DFT results

GeS2 (Fdd2); PET-MAD-S 1.6 (machine-learned potential) (remark: doubtful: it relaxed to a cell whose proportions differ from the given one's by over 8%); enthalpy of formation -0.44 eV per atom; vs expt.: GeS2 (P21/c): formation enthalpy -125 kJ/mol (at 298 K, by fluorine bomb calorimetry)
ordered Zr₂Se₀.₅S₀.₅ (C2/m); DFT-r2SCAN; enthalpy of formation -1.13 eV per atom
Rb₂CdSnCl₆ (R3̄); DFT-r2SCAN; enthalpy of formation -1.67 eV per atom
Ir₄AlIn₂Sn₃ (P2/m); DFT-r2SCAN; enthalpy of formation -0.33 eV per atom
TiMoSe₄ (Cm), 2D slab, layer count 1; HSE06+D3(BJ) (remark: doubtful: it includes the strain energy of another functional's geometry); enthalpy of formation -0.69 eV per atom
YCuMnTe₃ (Cmcm), 2D slab, layer count 1; rVV10; enthalpy of formation -0.44 eV per atom
Ba₂HgAsSb (P2₁/m); PET-OMat-S (machine-learned potential); enthalpy of formation -0.83 eV per atom
Magnéli phase Ti₈O₁₅; DFT-HSE06; enthalpy of formation -3.17 eV per atom; vs expt.: formation enthalpy -7105 kJ/mol, or -3.2017 eV/atom (298 K)
Ge₄Se₅O₃ (P1); DFT-PBEsol; enthalpy of formation -0.67 eV per atom
V₂WSi₆ (C222); optB86b-vdW (remark: doubtful: it includes the strain energy of another functional's geometry); enthalpy of formation -0.41 eV per atom
MgP₂ (Pna2₁); WC (remark: doubtful: it includes the strain energy of another functional's geometry); enthalpy of formation -0.37 eV per atom
CsZnBr₃ (C2/m); GAM (remark: doubtful: it includes the strain energy of another functional's geometry); enthalpy of formation -1.35 eV per atom
Sr₂Li₃AgAl₂Se₈ (P2); DFT-PBEsol; enthalpy of formation -1.10 eV per atom
Sc₆Zr₃S₂O (C2/m); DFT-r2SCAN; enthalpy of formation -1.12 eV per atom
Zr3Ta3NiGe2 (P-62m); DFT-r2SCAN; enthalpy of formation -0.35 eV per atom
V5Cr4Zn (P4/mmm); MACE-MPA-0 (machine-learned potential); enthalpy of formation -0.04 eV per atom
Ca₃SiS (Imma); MACE-MPA-0+D3(BJ) (machine-learned potential); enthalpy of formation -1.03 eV per atom
Ba₂Ca₇Se₃Te₆ (Cm); rev-vdW-DF2 (remark: doubtful: it includes the strain energy of another functional's geometry); enthalpy of formation -1.83 eV per atom
MoPd₂ (R3̄m); MACE-MPA-0 (machine-learned potential); enthalpy of formation -0.04 eV per atom
ordered Ba₀.₅Ca₀.₅Zn₂O₃ (C2/m); DFT-HSE06; enthalpy of formation -1.88 eV per atom
Hf₃B₂ (P4/mbm); DFT-r2SCAN; enthalpy of formation -0.48 eV per atom
Ca₂SnS₃O (Pmc2₁); MACE-MPA-0 (machine-learned potential); enthalpy of formation -1.52 eV per atom
Sr₂ZrTaO₆ (Fm3̄m); MACE-MPA-0 (machine-learned potential); enthalpy of formation -3.19 eV per atom
La₅NO₂Se₂S₂ (C2/m); DFT-PBEsol; enthalpy of formation -2.52 eV per atom